GGA-PBEsol predicts that orthorhombic Pd2B in Pnnm, orthorhombic (at 4 GPa) has an atomic volume of 12 Å³/atom. In the lab, Pd2B (Pnnm) at ambient pressure shows a volume of 12.47 Å³/atom (diffraction).
GGA-PBEsol gives hexagonal LaH3 in P63/mmc, hexagonal an atomic volume of 12 Å³/atom.
PET-OMat-S (machine-learned potential) gives cubic WNi3 in Pm-3n, cubic an atomic volume of 12 Å³/atom.
rev-vdW-DF2 predicts that monoclinic Mo2ReS4Se2 in Cm, monoclinic has an atomic volume of 19 Å³/atom.
r²SCAN+rVV10 gives Ta5WCo4 in P4/mmm (remark: doubtful: a missing or small moment may come from starting with too little spin, or none) an atomic volume of 14 Å³/atom.
PET-OMAD-S (machine-learned potential) gives monoclinic ZrTa3C4 in C2/m, monoclinic (under uniaxial strain of +0.8% in the [100] direction) an atomic volume of 11 Å³/atom.
GGA-PBEsol gives Mn3Bi in Cmcm an atomic volume of 15 Å³/atom.
r²SCAN+D3(BJ) gives tetragonal MgSn3O4 in P4mm, tetragonal an atomic volume of 17 Å³/atom.